DFT (PBEsol) run on In1 Na1 O2 [R-3m] finished: cell length a = 3.245 Å, lattice parameter c = 16.39 Å, volumetric mass density = 5.659 g/cm3, mean nearest-neighbour (NN) spacing = 2.267 Å; vs expt.: a = 3.235 Å (rhombohedral delafossite, hexagonal setting)
r2SCAN meta-GGA run on Ag1 Ca8 Cu3 [P422] (remark: without LO-TO splitting) finished: top zone-centre optical mode = 193 cm⁻¹
r2SCAN meta-GGA run on ZrMo5 [Cmmm] finished: room-temperature resistivity = 6.8 uOhm cm
DFT-LDA run on Hf1 Se2 [Pca21] finished: average volume per atom = 21.8 Å³ per atom
PET-OMat-S (machine-learned potential) run on Hg2 Se3 Te1 Zn2 [P-4m2] finished: ΔE_f = -0.41 eV per atom
LDA (VWN) run on LaBiO2Se [P21/m] finished: average electron effective mass = 0.84 m₀
HSE06+D3(BJ) run on orthorhombic CuGeO3, under uniaxial strain of -1% in the [010] direction (remark: not the ground state) finished: lowest zone-center optical phonon frequency (negative if imaginary) = 56.40 cm⁻¹
DFT (PBEsol) run on Cs2 I2 Na2 O1 [I4/mmm] finished: relative permittivity ε_r (electronic contribution, averaged over directions) = 3.443, directionally averaged long-wavelength refractive index = 1.855, refractive index difference n_e − n_o = 0.084